hexagonal tungsten carbide, point defect Mn_W, 1 in 18 | optPBE-vdW | DOS near E_F (about ±0.4 eV) 0.159 states/eV per atom
Ti-Rh-Cu compound TiRhCu (Cmcm, #63) | PET-OMat-S (machine-learned potential) | Debye temperature from elastic constants 320.7 K
rhodium(III) sulfide (Rh2S3) (Pbcn, #60), point defect P_S (site 1 of 2), 1 in 24 | r2SCAN | calculated largest energy gap near the Fermi level 0.241 eV | calculated E_LUMO − E_HOMO 0.000 eV [experiment: undoped Rh2S3 (Pbcn): band gap 0.8 eV (300 K, thermal activation)]
CdZn7Se2Te6 (Pmm2, #25), point defect Cu_i⁰, 32-atom cell | HSE06 | calculated largest energy gap near the Fermi level 1.718 eV | calculated E_LUMO − E_HOMO 0.000 eV